Simulation summary

TiVMoN₃ (space group P3m1), at 6 GPa by LAK → theoretical band gap Eg 0.00 eV
Rh₂As (space group Fm3̄m) by r2SCAN → theoretical band gap Eg 0.00 eV
ordered Sn₀.₅Si₀.₅O₂ (space group Cmmm), -1.6% uniaxial strain along [100] by GW (G0W0@PBE) → theoretical band gap Eg 4.31 eV
Ba₂ZrTiO₆ (space group P4/mmm), at 16 GPa by HSE06 → theoretical band gap Eg 3.49 eV [observed: Ba2ZrTiO6 (alloy, Pm-3m) at ambient pressure: band gap = 3.3 eV (diffuse reflectance)]
β-quartz silicon(IV) oxide, +0.8% biaxial strain in the (0001) plane by GLLB-SC → theoretical band gap Eg 9.66 eV [observed: unstrained SiO2 (quartz, P3121): band gap = 9.0 eV (approximate)]
6H-germanium carbide (space group P6₃mc), started as P63mc (form 1) by HSE03 → theoretical band gap Eg 2.70 eV
Sn2Ge5Si (space group P3m1) by PBEsol+D3 → theoretical band gap Eg 0.00 eV
ordered Mo₀.₅W₀.₅Se₃ (space group P4mm) by LDA → theoretical band gap Eg 0.00 eV
wurtzite aluminium antimonide, +2.4% biaxial strain in the (0001) plane, other dimensions held by PW91 → theoretical band gap Eg 0.75 eV [observed: unstrained AlSb (F-43m): band gap = 1.6 eV (300 K)]
Mg₃PAs (space group Cmme), -2.4% uniaxial strain along [001] by HSE06 → theoretical band gap Eg 1.22 eV
ferroelectric lithium metatantalate (space group R3c) by PBEsol0 → theoretical band gap Eg 6.06 eV [observed: band gap = 4.7 eV]
In₄B₂P₃Sb₂As (space group Cm) by vdW-DF-cx → theoretical band gap Eg 0.00 eV
ordered TiS₀.₅Se₁.₅ (space group P3m1), on the lattice of Mo2SSe3 by PBEsol → theoretical band gap Eg 0.00 eV
wurtzite Si₀.₅Ge₀.₅, +2% biaxial strain in the (0001) plane by GFN1-xTB (tight binding) → theoretical band gap Eg 0.40 eV [observed: Si0.5Ge0.5 (alloy, amorphous): optical gap = 1.43 eV (film, hydrogenated a-Si,Ge:H, about 50 at.% Ge, magnetron sputtered, Tauc plot)]
CsRbZrF₆ (space group P3m1) by PBE → theoretical band gap Eg 6.85 eV
demicheleite-(Cl) (bismuth thiochloride), -0.5% biaxial strain in the (001) plane by LDA → theoretical band gap Eg 1.59 eV [observed: unstrained BiSCl (Pnma): band gap = 1.89 eV (experimental value quoted from Springer Materials)]
GeBiSbTe₄, isolated sheet, +1% biaxial strain in its plane by HSE06@PBE (remark: doubtful: the k-points may have missed a band edge, or a crossing of bands) → theoretical band gap Eg 0.62 eV
anatase titanium(IV) oxide (space group I4₁/amd), +2% biaxial strain in the (001) plane, other dimensions held by r2SCAN+D3(BJ) → theoretical band gap Eg 2.41 eV [observed: unstrained TiO2 (anatase, I41/amd): band gap = 3.2 eV]
L11 silver antimony ditelluride by SCAN → theoretical band gap Eg 0.00 eV [observed: AgSbTe2 (rocksalt, Fm-3m): band gap = 0.01 eV]
FePSe₃ (space group R3̄), at 1.5 GPa by LDA (remark: doubtful) → theoretical band gap Eg 0.00 eV [observed: FePSe3 (rhombohedral, R-3) at ambient pressure: optical gap = 1.3 eV]
rutile tin(IV) oxide (space group P4₂/mnm) by GW (G0W0@LDA) → theoretical band gap Eg 2.27 eV [observed: band gap = 3.6 eV (tetragonal)]
NiAlF₅ (space group C2/m), +1.6% biaxial strain in the (001) plane by HSE06 → theoretical band gap Eg 5.89 eV
ordered ZnS₀.₅Se₀.₅ (space group P4̄m2), +2.25% biaxial strain in the (001) plane by LAK → theoretical band gap Eg 2.33 eV
ordered Hf₀.₅Zr₀.₅N (space group C2/m), C2/m order with 50% unlike pairs by PBE → theoretical band gap Eg 0.00 eV
Zn3In2Si3N8 (space group Pm), -1.5% uniaxial strain along [100] by PBEsol → theoretical band gap Eg 0.68 eV
rock-salt sodium fluoride (space group Fm3̄m), +1.5% shear strain between [001] and [110] by revPBE → theoretical band gap Eg 6.30 eV [observed: unstrained NaF (Fm-3m): band gap = 11.5 eV (approximate value)]
CuSn₄P₃ (space group P6̄m2), at 1 GPa by PBEsol → theoretical band gap Eg 0.00 eV
ordered Sn₀.₂₅Ge₀.₇₅ (space group P6̄m2), +2% biaxial strain in the (0001) plane, other dimensions held by LDA → theoretical band gap Eg 0.00 eV
cubic LaAlO3 (space group Pm-3m), +2.4% biaxial strain in the (111) plane by HSE06@PBE → theoretical band gap Eg 5.02 eV [observed: unstrained LaAlO3 (perovskite, R-3c): band gap = 5.6 eV]
RhCo (space group R3̄m), at 12 GPa by PBEsol → theoretical band gap Eg 0.00 eV
MgCdSSe (space group P3m1), -2.4% biaxial strain in the (10-10) plane by r2SCAN → theoretical band gap Eg 1.97 eV
LiCaAgAl (space group F-43m), at 2.5 GPa by PBEsol → theoretical band gap Eg 0.00 eV